1. MoSTe, sheet: rSCAN calculated VBM–CBM gap 1.03 eV
2. monoclinic Sb2STe2 in P21/m: PET-MAD-S 1.6 (machine-learned potential) Debye temperature from elastic constants 154.9 K
3. orthorhombic CsCNO in Pnma, (001) slab, 11.2 Å thick: PBE EA 1.22 eV
4. matlockite-type SrFBr: PET-OMat-S (machine-learned potential) average volume per atom 22.7 Å³/atom
5. orthorhombic AuPb4 in Ccce: SevenNet-l3i5 (machine-learned potential) average volume per atom 29.6 Å³/atom
6. rhombohedral HfTiC2 in R-3m, O_i (q = 0) center, vs. pure elements, 28 atoms/cell: SevenNet-l3i5 (machine-learned potential) ΔEf 1.21 eV
7. monoclinic Mo4SSe7 in Cm, V_Mo (q = 0) center (site 4 of 4), supercell size: 24 atoms: GFN1-xTB (tight binding) (remark: doubtful: it relaxed to a cell whose proportions differ from the given one's by over 8%) calculated largest energy gap near the Fermi level 0.258 eV, calculated ε(lowest unoccupied) − ε(highest occupied) 0.000 eV
8. cubic Cu3AgI4 in P-43m, Cd_Ag center, site fraction 1/4: PBEsol substitution energy E_sub 0.96 eV
9. trigonal CuInTe2 in P3m1: PET-MAD-S 1.6 (machine-learned potential) average volume per atom 30.2 Å³/atom; vs measured: CuInTe2 (I-42d): volume = 29.33 Å³/atom (diffraction)
10. orthorhombic Ta2O5 in Cmmm, (010) slab, 13.0 Å thick: PBEsol surface energy per unit area 0.75 J/m²
11. Zr2TiSe6 in C2/m: r²SCAN+D3(BJ) lattice parameter a 13.83 Å, b-axis length 3.711 Å, unit cell dimension c 8.864 Å
12. hexagonal Li3P in P63/mmc, at a (0001) biaxial strain of +2%: HSE03 calculated largest energy gap near the Fermi level 1.254 eV, calculated ε(lowest unoccupied) − ε(highest occupied) 1.254 eV
13. η-MgZn2 in P63/mmc, (10-10) surface, 8.9 Å film: PBEsol surface energy per unit area 0.93 J/m²
14. hexagonal NbMoCN in P63mc, (11-20) slab, 5.9 Å thick: PBE surface energy per unit area 2.77 J/m²
15. CrB-type CaSi: revPBE+D3(BJ) (remark: doubtful: it includes the strain energy of another functional's geometry) E_form -0.60 eV per atom; vs measured: formation enthalpy = -0.5141 eV/atom (powder, 298 K, Knudsen effusion mass spectrometry and microbalance)
16. C54 TiSi2, (001) slab, 8.5 Å thick: PBEsol mean nearest-neighbour (NN) spacing 2.502 Å, separation of the film's two opposite outermost atomic planes 6.391 Å, shortest interatomic contact 2.479 Å
17. CoAg in P-6m2, (11-20) surface, 6.7 Å film: PBEsol surface energy per unit area 1.31 J/m²
18. 2H-CuScO2 in P63/mmc: PBEsol average volume per atom 12.6 Å³/atom; vs measured: volume = 12.79 Å³/atom (250 K, diffraction)
19. tetragonal LaSn2Pb in P4/mmm: WC (remark: doubtful: the average over energy may be far from the value at the Fermi level itself, and can even change the other way) DOS within ~0.4 eV of EF 0.604 states/eV per atom
20. triclinic AlInGa4P3As3 in P1: GFN1-xTB (tight binding) K0 66 GPa
21. orthorhombic Sb2Te3 in Pnma, sheet, thickness of 2 layers: PBE+D3(BJ) calculated VBM–CBM gap 0.54 eV; vs measured: Sb2Te3 (phase not stated): band gap = 0.3 eV (approximate value, p-type)
22. trigonal MgZnSe2 in P3m1, (11-20) slab, 8.2 Å thick: PBE (remark: doubtful: it includes the strain energy of another functional's geometry) surface energy per unit area 0.32 J/m²
23. triclinic Sn2Si4CGe5 in P1, Ge_i (q = 0) center, supercell size: 24 atoms: r²SCAN calculated ε(lowest unoccupied) − ε(highest occupied) 0.000 eV
24. trigonal ZrMo2O8 in P-3m1: PBE+D3(BJ) average volume per atom 16.0 Å³/atom; vs measured: ZrMo2O8 (C2/c): volume = 13.00 Å³/atom (diffraction)
25. wurtzite InP, (10-10) slab, 14.4 Å thick: PBEsol valence band maximum below the vacuum level 5.14 eV; vs measured: InP (F-43m): ionisation energy = 5.85 eV
26. β-InGaO3, (001) slab, 11.8 Å thick: LDA (remark: doubtful: it includes the strain energy of another functional's geometry) surface energy per unit area 1.62 J/m²
27. orthorhombic Nb2AsP in Imm2: PET-OMat-S (machine-learned potential) E_form -0.82 eV per atom
28. tetragonal CsMn2P2 in I4/mmm, (101) slab, 10.9 Å thick: LDA net spin moment 0.83 μB per atom
29. orthorhombic TiSi in Cmmm, (100) slab, 5.4 Å thick: r²SCAN (remark: doubtful: it includes the strain energy of another functional's geometry) surface energy per unit area 1.58 J/m²
30. tetragonal MgIn3 in I4/mmm, Ga_In center (site 1 of 2), site fraction 1/27: PBE DOS within ~0.4 eV of EF 0.454 states/eV per atom
31. M'-YTaO4, V_Y (q = 0) center, vs. pure elements, 24 atoms/cell: PBE ΔEf 14.30 eV
32. cubic Cs2SnCl6 in Fm-3m, V_Sn (q = 0) center, supercell size: 36 atoms: LDA mean outward displacement of first-shell atoms from the defect site -0.229 Å, maximum host-atom displacement 1.178 Å